Calculated properties

- LaTe3 (Cmcm), sheet, 1 layer: vdW-DF-C09 workfunction 5.32 eV; vs expt.: LaTe3 (Cmcm): work function 4.7 eV (film, 20 nm, (010) face, Kelvin probe force microscopy immediately after exfoliation)
- ordered CdTe₀.₁₂₅Se₀.₇₅S₀.₁₂₅ (F4̄3m): PET-OMat-S+D3(BJ) (machine-learned potential) formation energy -0.53 eV per atom
- half-Heusler HfPtGe: PET-MAD-S 1.6 (machine-learned potential) average volume per atom 19.1 Å^3/atom
- ZnO (F-43m): SevenNet-0 (machine-learned potential) isotropic shear modulus μ (Hill approximation) 35.83 GPa, E_VRH 98.41 GPa, second-order elastic constant C11 150.9 GPa, second-order elastic constant C12 118.7 GPa, second-order elastic constant C44 60.71 GPa, Hill-averaged Poisson ratio 0.373; vs expt.: ZnO (P63mc): Young's modulus 123 GPa; ZnO (wurtzite, P63mc): shear modulus 44 GPa (ceramic), Poisson's ratio 0.357 (single crystal, 293 K, Hill average from single-crystal constants, ultrasonic pulse)
- cubic zinc sulphide, (110) face, 7.6 Å thick film: PBE+D3(BJ) CBM depth below vacuum 3.57 eV; vs expt.: electron affinity 3.8 eV ((110) face, photoemission ionisation energy minus band gap)
- ZrO2 (Pnma), (010) surface, 8.0 Å film: HSE06 computed minimum direct band gap 5.947 eV; vs expt.: bulk ZrO2 (monoclinic, P21/c): smallest direct gap 5.3 eV (electron energy loss spectroscopy)
- Na2MgPb (P63/mmc), (10-10) surface, 8.9 Å film: PBE mean NN distance 3.063 Å, separation of the film's two opposite outermost atomic planes 7.484 Å, shortest interatomic distance 2.898 Å
- 2H-zinc selenide, (112̄0) face, 6.1 Å thick film: PBEsol+D3(BJ) CBM depth below vacuum 3.66 eV; vs expt.: ZnSe (cubic, F-43m): electron affinity 4.09 eV
- Sb2SSeTe (R3m), sheet, 2 layers: PBE+D2 computed VBM–CBM gap 0.33 eV
- NiAsP (Pca2₁), neutral phosphorus monovacancy (V_{P}), 24-atom simulation cell: r2SCAN density of states N(E) averaged over approximately E_F ± 0.4 eV 0.243 states/eV per atom
- gallium aluminum arsenide Ga₂AlAs₃ (Imm2), (100) face, 4.0 Å thick film: PBE+D3(BJ) CBM depth below vacuum 3.52 eV
- ordered Hf₀.₅Zr₀.₅O₂ (Pmmn), (100) face, 3.6 Å thick film: PBE0@PBE CBM depth below vacuum 1.41 eV